Computed values

When Tb3HO4 [P-6m2] is calculated with DFT-r2SCAN, the ΔE_f is -3.16 eV per atom.

Experimentally, LaSb (Fm-3m) has a volume of 34.35 Å³/atom (diffraction). When tetragonal LaSb [P4/mmm] is calculated with r2SCAN+rVV10, the atomic volume is 30.0 Å3/atom.

We ran DFT-r2SCAN on ThIr2Sn2 [P4/nmm] and found that its shear modulus μ is 30 GPa and its modulus of elasticity is 84 GPa.

When YSb3F12 [Cm] is calculated with r2SCAN+D3, the ΔE_f is -2.94 eV per atom.